Calculated properties

r2SCAN meta-GGA run on monoclinic Cu₂In₂SiGeSe₈ (space group C2) finished: a = 8.234 Å, lattice constant b = 10.52 Å, lattice constant c = 8.233 Å, volumetric mass density = 5.073 g/cm^3, average nearest-neighbor distance = 2.385 Å, β angle of the conventional unit cell = 90.01 deg
r2SCAN meta-GGA run on monoclinic nickel digermanide (NiGe₂) (space group C2/m), +1.5% [100] uniaxial strain finished: a = 8.428 Å, lattice constant b = 3.642 Å, lattice constant c = 6.962 Å, volumetric mass density = 7.490 g/cm^3, average nearest-neighbor distance = 2.438 Å, shortest center-to-vertex distance in the Ni coordination polyhedron = 2.407 Å
HSE06 hybrid DFT run on ramsdellite-type titanium dioxide, -1.2% [001] uniaxial strain finished: a = 9.483 Å, lattice constant b = 2.956 Å, lattice constant c = 4.834 Å, volumetric mass density = 3.914 g/cm^3, average nearest-neighbor distance = 1.884 Å, shortest center-to-vertex distance in the Ti coordination polyhedron = 1.876 Å; vs experiment: TiO2 (Pnma): a = 9.459, b = 2.958, c = 4.902 Å (diffraction, on the paper's own axes); unstrained TiO2 (TiO2-R (ramsdellite), Pnma): density = 3.87 g/cm³
HSE06+D3 run on TiPt2S6 (space group R-3), at 1.5 GPa finished: a = 5.955 Å, lattice constant c = 16.25 Å, volumetric mass density = 6.293 g/cm^3, average nearest-neighbor distance = 2.377 Å, shortest center-to-vertex distance in the S coordination polyhedron = 2.372 Å, longest center-to-vertex distance in the S coordination polyhedron = 2.415 Å
r2SCAN meta-GGA run on monoclinic RbSc₅Te₄Se₄ (space group Cm), (001)-plane biaxial strain: +1.2% finished: a = 21.04 Å, lattice constant b = 4.085 Å, lattice constant c = 10.01 Å, volumetric mass density = 4.556 g/cm^3, average nearest-neighbor distance = 2.829 Å, shortest center-to-vertex distance in the Rb coordination polyhedron = 3.740 Å
r2SCAN meta-GGA run on orthorhombic Mg₂RhIn (space group Cmcm) finished: a = 5.846 Å, lattice constant b = 10.27 Å, lattice constant c = 4.702 Å, volumetric mass density = 6.266 g/cm^3, average nearest-neighbor distance = 2.819 Å, shortest center-to-vertex distance in the Mg coordination polyhedron = 2.780 Å
r²SCAN+D3(BJ) run on tetragonal carbon diselenide (CSe₂) (space group P4₂/mnm) (remark: doubtful) finished: a = 5.785 Å, lattice constant c = 5.557 Å
r2SCAN meta-GGA run on SrCaY4O8 (space group F-43m) finished: a = 9.701 Å, volumetric mass density = 4.448 g/cm^3, average nearest-neighbor distance = 2.292 Å, shortest center-to-vertex distance in the Sr coordination polyhedron = 2.390 Å, longest center-to-vertex distance in the Sr coordination polyhedron = 2.390 Å
r2SCAN meta-GGA run on tetragonal Ba₂BiVN₄ (space group P4mm), at 4 GPa finished: a = 4.026 Å, lattice constant c = 8.536 Å, volumetric mass density = 7.088 g/cm^3, average nearest-neighbor distance = 2.200 Å, shortest center-to-vertex distance in the Bi coordination polyhedron = 2.264 Å, longest center-to-vertex distance in the Bi coordination polyhedron = 2.376 Å
HSE06 hybrid DFT run on rhombohedral NaFeBi₂O₆ (space group R3) finished: a = 5.497 Å, lattice constant c = 15.43 Å, volumetric mass density = 7.314 g/cm^3, average nearest-neighbor distance = 2.089 Å
r²SCAN+D3(BJ) run on monoclinic SnBr₂I₂ (space group C2/c) finished: a = 13.38 Å, lattice constant b = 6.009 Å, lattice constant c = 11.48 Å, volumetric mass density = 4.271 g/cm^3, average nearest-neighbor distance = 2.553 Å, β angle of the conventional unit cell = 116.2 deg; vs experiment: SnBr2I2 (phase not stated): density = 3.631 g/cm³ (288 K)
r2SCAN meta-GGA run on CuAu-ordered In₀.₅Ga₀.₅Sb (space group P-4m2) finished: a = 4.480 Å, lattice constant c = 6.375 Å, volumetric mass density = 5.555 g/cm^3, average nearest-neighbor distance = 2.719 Å
DFT (PBEsol) run on hexagonal Pd₂Ge₃ (space group P6₃/mmc) finished: a = 4.002 Å, lattice constant c = 12.50 Å, volumetric mass density = 8.253 g/cm^3, average nearest-neighbor distance = 2.546 Å
r2SCAN meta-GGA run on orthorhombic Ba₄Ni (space group Fdd2), (001)-plane biaxial strain: +1% finished: a = 15.04 Å, lattice constant b = 15.40 Å, lattice constant c = 9.059 Å, volumetric mass density = 3.851 g/cm^3, average nearest-neighbor distance = 3.065 Å, shortest center-to-vertex distance in the Ni coordination polyhedron = 3.003 Å
r2SCAN meta-GGA run on hexagonal zinc sulphide (ZnS) (space group P6₃mc), at 5 GPa finished: a = 3.738 Å, lattice constant c = 48.87 Å, volumetric mass density = 4.377 g/cm^3, average nearest-neighbor distance = 2.289 Å, shortest center-to-vertex distance in the Zn coordination polyhedron = 2.288 Å, longest center-to-vertex distance in the Zn coordination polyhedron = 2.295 Å; vs experiment: ZnS (16-layer polytype, P63mc) at ambient pressure: a = 3.82, c = 50.08 Å (diffraction); ZnS (phase not stated) at ambient pressure: density = 4 g/cm³
HSE06 hybrid DFT run on rhombohedral Ga₃AlN₃P (space group R3m), (0001)-plane biaxial strain: -1% finished: a = 6.590 Å, lattice constant c = 8.262 Å, volumetric mass density = 4.956 g/cm^3, average nearest-neighbor distance = 1.986 Å, shortest center-to-vertex distance in the P coordination polyhedron = 2.194 Å, longest center-to-vertex distance in the P coordination polyhedron = 2.225 Å
DFT (PBEsol) run on MgCd2Te3 (space group C2) finished: a = 7.799 Å, lattice constant b = 4.477 Å, lattice constant c = 10.32 Å, volumetric mass density = 5.822 g/cm^3, average nearest-neighbor distance = 2.824 Å
r2SCAN meta-GGA run on rhombohedral PtAgF₆ (space group R-3) finished: a = 5.066 Å, lattice constant c = 14.68 Å, volumetric mass density = 6.365 g/cm^3, average nearest-neighbor distance = 1.977 Å, shortest center-to-vertex distance in the F coordination polyhedron = 1.935 Å, longest center-to-vertex distance in the F coordination polyhedron = 1.935 Å
HSE06 hybrid DFT run on rhombohedral Mg₅SSeTe₃ (space group R3m) finished: a = 4.371 Å, lattice constant c = 53.89 Å, volumetric mass density = 3.438 g/cm^3, average nearest-neighbor distance = 2.622 Å, shortest center-to-vertex distance in the S coordination polyhedron = 2.441 Å, longest center-to-vertex distance in the S coordination polyhedron = 2.599 Å
r²SCAN+D3(BJ) run on monoclinic C₁₀H₁₀Cl₄N₂Pt (space group C2/m) finished: a = 10.18 Å, lattice constant b = 11.69 Å, lattice constant c = 6.706 Å, volumetric mass density = 2.664 g/cm^3, average nearest-neighbor distance = 1.323 Å, β angle of the conventional unit cell = 129.4 deg; vs experiment: b = 11.695 Å (single crystal, 173 K, single-crystal X-ray diffraction, on the paper's own axes)
r²SCAN+D3(BJ) run on triclinic C₆H₁₄N₄O₄Te₂ (space group P-1), at 1 GPa finished: a = 5.796 Å, lattice constant b = 7.512 Å, lattice constant c = 8.459 Å, volumetric mass density = 2.413 g/cm^3, average nearest-neighbor distance = 1.173 Å, shortest center-to-vertex distance in the O coordination polyhedron = 1.212 Å
r2SCAN meta-GGA run on triclinic GaB₄As₃PSb (space group P1), (100)-plane biaxial strain: +1% finished: a = 5.019 Å, lattice constant b = 6.165 Å, lattice constant c = 6.178 Å, volumetric mass density = 5.124 g/cm^3, average nearest-neighbor distance = 2.100 Å, shortest center-to-vertex distance in the Sb coordination polyhedron = 2.292 Å
r2SCAN meta-GGA run on orthorhombic MgZnHfO₄ (space group Imma) finished: a = 5.993 Å, lattice constant b = 6.251 Å, lattice constant c = 8.635 Å, volumetric mass density = 6.821 g/cm^3, average nearest-neighbor distance = 2.026 Å
HSE06 hybrid DFT run on trigonal ytterbium oxysulfide (Yb₂O₂S) (space group P-3m1) finished: a = 3.692 Å, lattice constant c = 6.463 Å, volumetric mass density = 8.928 g/cm^3, average nearest-neighbor distance = 2.326 Å, shortest center-to-vertex distance in the S coordination polyhedron = 2.815 Å, longest center-to-vertex distance in the S coordination polyhedron = 2.815 Å; vs experiment: a = 3.722 Å (powder XRD), density = 8.69 g/cm³ (X-ray)
HSE06 hybrid DFT run on rhombohedral ZnInAsSe (space group R3m), (0001)-plane biaxial strain: +4.5% finished: a = 4.390 Å, lattice constant c = 19.91 Å, volumetric mass density = 5.007 g/cm^3, average nearest-neighbor distance = 2.546 Å, shortest center-to-vertex distance in the As coordination polyhedron = 2.445 Å, longest center-to-vertex distance in the As coordination polyhedron = 2.654 Å
DFT (PBEsol) run on tetragonal Fe₂Co₂Al₃Si (space group P4/mmm), -1% [001] uniaxial strain finished: a = 2.823 Å, lattice constant c = 11.12 Å, volumetric mass density = 6.345 g/cm^3, average nearest-neighbor distance = 2.402 Å, shortest center-to-vertex distance in the Fe coordination polyhedron = 2.417 Å, longest center-to-vertex distance in the Fe coordination polyhedron = 2.449 Å
HSE06 hybrid DFT run on tetragonal In₃Ga₂P₄As (space group I-4m2), at 3 GPa finished: a = 4.012 Å, lattice constant c = 28.65 Å, volumetric mass density = 4.917 g/cm^3, average nearest-neighbor distance = 2.435 Å, shortest center-to-vertex distance in the As coordination polyhedron = 2.562 Å, longest center-to-vertex distance in the As coordination polyhedron = 2.562 Å
PBE+U run on monoclinic CuNiV₂O₇ (space group C2) finished: a = 7.803 Å, lattice constant b = 8.167 Å, lattice constant c = 10.28 Å, β angle of the conventional unit cell = 110.3 deg
r2SCAN meta-GGA run on NbPt3 (space group Pmmn), +1% biaxial strain in the (001) plane finished: a = 4.636 Å, lattice constant b = 5.628 Å, lattice constant c = 4.856 Å, volumetric mass density = 17.77 g/cm^3, average nearest-neighbor distance = 2.777 Å, shortest center-to-vertex distance in the Pt coordination polyhedron = 2.776 Å; vs experiment: NbPt3 (Pmmn): a = 4.564, b = 5.534 Å (cell quoted from ICSD 645212, on the paper's own axes)
HSE06+D3 run on skippenite (Bi₂Se₂Te) (space group R-3m) finished: a = 4.216 Å, lattice constant c = 30.11 Å, volumetric mass density = 7.558 g/cm^3, average nearest-neighbor distance = 2.928 Å, shortest center-to-vertex distance in the Bi coordination polyhedron = 2.854 Å, longest center-to-vertex distance in the Bi coordination polyhedron = 3.221 Å; vs experiment: a = 4.183, c = 29.12 Å (skippenite), density = 7.94 g/cm³ (skippenite, calculated from X-ray cell)
r2SCAN meta-GGA run on TaZn7 (space group Fm-3m), -1.5% uniaxial strain along [111] finished: a = 7.779 Å, volumetric mass density = 9.014 g/cm^3, average nearest-neighbor distance = 2.733 Å, shortest center-to-vertex distance in the Ta coordination polyhedron = 2.733 Å, longest center-to-vertex distance in the Ta coordination polyhedron = 2.768 Å, average transverse strain = 0.421 %
HSE06 hybrid DFT run on tetragonal SrLi₂O₂ (space group I4₁/amd) finished: a = 5.228 Å, lattice constant c = 9.974 Å, volumetric mass density = 3.252 g/cm^3, average nearest-neighbor distance = 1.942 Å